Compound, Symmetry, System, Functional, Result, expt.
Ba2Cu2BiAs, P-6m2, at 1 GPa, BLYP, average DOS within approximately ±0.4 eV of the Fermi level 0.183 states/eV per atom, -
SnPTe3, Pm, Pm order with 67% unlike pairs, DFT (PBEsol), average DOS within approximately ±0.4 eV of the Fermi level 0.342 states/eV per atom, -
intermetallic NiPt, P2/m, "+3% uniaxial strain along [001], other dimensions held", HSE06 hybrid DFT, average DOS within approximately ±0.4 eV of the Fermi level 0.349 states/eV per atom; spin polarization near the Fermi level -23.26 %; maximum site-projected spin moment 1.315 μB, "unstrained Ni0.5Pt0.5 (alloy, Fm-3m): ordered moment = 0.28 μB (for Ni, magnetic diffuse neutron scattering)"
ruthenium nickel germanide (Ru5Ni2Ge4), P3m1, -, DFT (PBEsol), average DOS within approximately ±0.4 eV of the Fermi level 0.774 states/eV per atom, -
Ni4SiGe, Pmn21, -, DFT (PBEsol), average DOS within approximately ±0.4 eV of the Fermi level 0.437 states/eV per atom; polycrystalline shear modulus in the Voigt-Reuss-Hill approximation 60.31 GPa; VRH Young's modulus 164.8 GPa; ν_H 0.366; polycrystalline longitudinal sound velocity 5.823 km s⁻¹; transverse sound velocity v_t of the polycrystalline aggregate 2.678 km s⁻¹, -
Hf5Ti3Cr6, Pm, -, DFT (PBEsol), average DOS within approximately ±0.4 eV of the Fermi level 1.217 states/eV per atom, -
NiGe2P3, Cm, on the lattice of NiSi2P3, DFT-LDA, average DOS within approximately ±0.4 eV of the Fermi level 0.248 states/eV per atom, -
intermetallic La3Ni2Sn7, Cmmm, "-2.4% uniaxial strain along [010], other dimensions held", optPBE-vdW, average DOS within approximately ±0.4 eV of the Fermi level 0.445 states/eV per atom, -
Hf2ZrSnTe6S2, P2/m, -, r²SCAN+rVV10, average DOS within approximately ±0.4 eV of the Fermi level 0.240 states/eV per atom, -
intermetallic HfZr3Ti3In, P3m1, -, DFT (PBEsol), average DOS within approximately ±0.4 eV of the Fermi level 1.135 states/eV per atom, -
Hf4Fe4Cu2Rh2AlIn3, Fmm2, +1% biaxial strain in the (001) plane, DFT (PBEsol), average DOS within approximately ±0.4 eV of the Fermi level 0.660 states/eV per atom; spin polarization near the Fermi level 4.40 %; energy relative to the unstrained structure 1.761 meV/atom; ⟨σ_∥⟩ (tension positive) 1.123 GPa, -
NbN (niobium nitride), Cmcm, on the lattice of MoN, r2SCAN meta-GGA, average DOS within approximately ±0.4 eV of the Fermi level 0.313 states/eV per atom, -